Simulation summary

Measurements on Si (Fd-3m) find a transverse speed of sound of 5.33 km/s and a Debye temperature of 645 K (compiled low-temperature limit). MACE-MPA-0 (machine-learned potential) predicts that diamond cubic Si (space group Fd-3m) has a transverse wave speed c_T in a polycrystalline solid of 4.641 km/s and a θ_D^el of 561.9 K.